First-principles data

| Formula | Symmetry | Case | Theory | Remark | Result | experiment |
|---|---|---|---|---|---|---|
| RbCaIrH6 | F-43m | - | RPA@r²SCAN | - | enthalpy of formation -0.5 eV atom⁻¹ | - |
| Zr5TaIr2 | P-4m2 | - | SevenNet-l3i5 (machine-learned potential) | - | elastic constant C44 22.41 GPa; Hill-averaged Poisson ratio 0.421; polycrystalline longitudinal sound velocity 3.972 km s⁻¹; polycrystalline transverse sound velocity 1.467 km s⁻¹; Debye temperature (elastic) 184.0 K | - |
| Cs2Li4Br3Cl3 | I222 | - | LAK | - | cell volume per atom 27 Å³/atom | - |
| W3MoN4 | Pm | - | DFT (LDA) | - | computed energy gap 0.0 eV | - |
| BeCN2 | I-4m2 | -2% uniaxial strain along [001] | DFT (LDA) | - | computed direct band gap 4.095 eV | - |
| InAl5AsSb5 | P3m1 | P = 6 GPa | PET-OMat-S+D3(BJ) (machine-learned potential) | - | lowest zone-center optical phonon frequency (negative if imaginary) 18.59 cm-1 | - |
| InGaB3N5 | Cm | - | DFT-HSE06 | - | average electron effective mass 0.49 m_e | - |
| hexagonal MoP | - | - | DFT-PBEsol | - | bulk modulus B 238 GPa | bulk modulus = 213 GPa (WC-type hexagonal, powder, 300 K, high-pressure synchrotron XRD) |
| vacancy-ordered double perovskite Rb2SnCl6 | Fm-3m | -2% uniaxial strain along [001] | GW (G0W0@HSE06) | - | computed direct band gap 5.612 eV | unstrained Rb2SnCl6 (Fm-3m): optical gap = 4.42 eV (powder, diffuse reflectance) |
| KGdTe2 | R-3m | [0001] axis strained uniaxially by +0.8% | DFT-HSE06 | - | cell volume per atom 37 Å³/atom | unstrained KGdTe2 (R-3m): volume = 35.66 Å³/atom (diffraction) |
| CsK2YNb2O8 | P-3m1 | - | DFT-PBEsol | - | elastic constant C44 20.04 GPa; highest Γ-point phonon frequency of the simulation cell 878.6 cm-1; Hill-averaged Poisson ratio 0.249; polycrystalline longitudinal sound velocity 4.446 km s⁻¹; polycrystalline transverse sound velocity 2.571 km s⁻¹; Debye temperature (elastic) 323.1 K | - |
| BaBiAs | P2_1/m | in the BaSbAs lattice | r²SCAN+SOC | doubtful | density of electronic states g(E) within roughly 0.2 eV on either side of the Fermi level 0.318 states/eV per atom | - |
| CuIn3Sb2Te2 | P-4m2 | -1% uniaxial strain along [100] | DFT-r2SCAN | - | cell volume per atom 33 Å³/atom | - |
| Sr2AgAuO4 | C2/m | - | DFT-HSE06 | - | lowest zone-center optical phonon frequency (negative if imaginary) 61.95 cm-1 | - |
| Mg2STe | P3m1 | [0001] axis strained by -3%, remaining dimensions unchanged | PET-OMat-S (machine-learned potential) | without LO-TO splitting | maximum zone-center phonon frequency (no LO-TO splitting) 373 cm-1 | - |
| RbBaSrO6I | R3 | - | DFT (LDA) | doubtful: it includes the strain energy of another functional's geometry | enthalpy of formation -2.1 eV atom⁻¹ | - |
| MnFe2Ni | I4/mmm | (001)-plane biaxial strain: +2% | MEAM (force field) | - | cell volume per atom 12 Å³/atom | - |
| Ag4OSe | P4mm | - | DFT-PBEsol | - | cell volume per atom 20 Å³/atom | - |
| VW3 | I4/mmm | - | DFT-HSE06 | - | cell volume per atom 15 Å³/atom | - |
| Ba2CaPbS4 | P2/m | - | DFT-r2SCAN | doubtful | reciprocal of the direction-averaged inverse hole effective mass 0.643 m_e | - |
| β-TeO3 | - | - | HSE03 | - | computed direct band gap 2.715 eV | - |
| Ca2SnGeP4 | I-4 | - | DFT-r2SCAN | - | cell volume per atom 25 Å³/atom | - |
| WNi8 | I4/mmm | - | DFT-HSE06 | - | enthalpy of formation 0.1 eV atom⁻¹ | - |
| Y2ZnIn | P4/mmm | - | HISS | without LO-TO splitting | maximum zone-center phonon frequency (no LO-TO splitting) 161 cm-1 | - |